We ran r2SCAN on Bi2WO6 (C2/m) and found that its energy of formation is -1.82 eV per atom. When Bi2WO6 (Pca21) is measured, the formation enthalpy is -1441 kJ/mol (oxide-melt solution calorimetry).
We ran r2SCAN on the (112) surface of LaPdIn2 (Cmcm) and found that its work function is 3.67 eV.
When Ni2ZrGe (P6_3/mmc) is calculated with r2SCAN, the spin polarisation of the current, negative for the minority spin is 16 %, the lowest plasma frequency of any direction is 2.08 eV, the highest plasma frequency of any direction is 4.14 eV, the resistivity times mean free path is 15.7 10⁻¹⁶ Ω m², the resistivity times mean free path, along the best axis is 12.9 10⁻¹⁶ Ω m² and the resistivity times mean free path, along the worst axis is 28.4 10⁻¹⁶ Ω m².
When the (110) surface of In2AlSb3 (I-4m2) is calculated with r²SCAN+rVV10, the surface energy is 0.75 J/m².
When Pd3Au2Bi (P-3m1) is calculated with r2SCAN, the density is 14.56 g/cm³, the energy above competing phases is 20 meV/atom, the cohesive energy is 3.72 eV/atom and the states at Fermi level is 0.40 per eV per atom.
When Pb2CdBr6(0001) surface (P-3) is calculated with r²SCAN+rVV10, the ionization potential is 7.03 eV.
We ran HSE06 on SmMoO4Cl (C2/m) (remark: 4f levels left out) and found that its calculated least direct gap is 4.29 eV and its calculated band gap with spin-orbit coupling is 3.90 eV.
We ran PBEsol on LiBa4CaSi8B4O28 (Fmm2) and found that its shear modulus is 38 GPa and its Young's modulus is 97 GPa.
When MgSe2O5(001) surface (Pbcn) is calculated with r2SCAN, the ionization potential is 6.25 eV.
We ran HSE06+D3 on Zn2GeSe4 (I-42m) and found that its volume is 23.4 Å³ per atom.
When Ti5Te4 (I4/m) is calculated with r²SCAN+rVV10, the volume is 22.4 Å³ per atom. Experimentally, it has a volume of 21.65 Å³/atom (diffraction).
When Ca13Al14(111) surface (C2/m) is calculated with r2SCAN, the work function is 2.99 eV.
We ran r²SCAN+rVV10 on Ni2Te4Br(010) surface (Cmcm) and found that its work function is 4.81 eV.
When TiMn2B4 (Immm) is calculated with PBEsol, the shear modulus is 217 GPa and the Young's modulus is 512 GPa.
We ran r2SCAN on YMoN3(100) surface (Pna2_1) and found that its surface energy is 1.37 J/m².
When Nb8Ni2PdSb4 (I-42m) is calculated with PBEsol, the energy of formation is -0.33 eV per atom.
We ran DFT (r²SCAN) on NiGe(BO3)2 (R-3) (start: r²SCAN) and found that its band gap of the r2SCAN run from which G0W0 starts is 3.23 eV.
We ran r2SCAN on B2 USb and found that its volume is 26.6 Å³ per atom. In experiments on USb (Fm-3m), the volume is 29.45 Å³/atom (diffraction).
We ran HSE06 on Ca7Ru16VO48 (P-31m) and found that its calculated band gap is 0.35 eV.
We ran PBEsol on the (121) surface of orthorhombic SrSnO3 (Pnma) and found that its surface energy is 1.26 J/m².
When beta′-MoO3 is calculated with r²SCAN+U, the density is 4.47 g/cm³ and the energy above competing phases is -37 meV/atom. When MoO3 (Pnma) is measured, the density is 4.7 g/cm³ (given as relative density).
We ran r2SCAN on LiBa2Sr (P4mm) and found that its energy of formation is 0.00 eV per atom.
We ran HSE06 on Ca2VO3 (C2/m) and found that its energy of formation is -2.80 eV per atom.
When BaAu2P4 (Fddd) is calculated with r2SCAN, the energy of formation is -0.58 eV per atom.
We ran r²SCAN+rVV10 on Ir4Si5(10-1) surface (P2_1/m) and found that its work function is 4.74 eV.
When In2AlAs3 (I-4m2) is calculated with r²SCAN+rVV10, the binding energy of a hydrogen-like donor is 4.9 meV, the orbital radius of a hydrogen-like donor is 112.5 Å and the static permittivity that screens a point charge is 13.1.
We ran r²SCAN+rVV10 on Lu3AlO6 (R-3) and found that its energy of formation is -3.75 eV per atom.
We ran r²SCAN+rVV10 on Ca2CdSe3 (C2/c) and found that its binding energy of a hydrogen-like acceptor is 57.0 meV, its orbital radius of a hydrogen-like acceptor is 7.1 Å, its binding energy of a hydrogen-like donor is 11.0 meV, its orbital radius of a hydrogen-like donor is 35.4 Å and its static permittivity that screens a point charge is 18.3.
When NaCuZrSe3 (Pnma) is calculated with r²SCAN+rVV10, the energy of formation is -1.25 eV per atom.
We ran HSEsol on Mg2CdO3 (P-3m1) and found that its calculated band gap is 3.76 eV.
We ran r2SCAN on Sr2Ti2O5(211) surface (P4/mmm) and found that its surface energy is 1.10 J/m².
We ran r2SCAN on the (221) surface of Ti2CuSi2 (P4/mbm) and found that its surface energy is 1.90 J/m².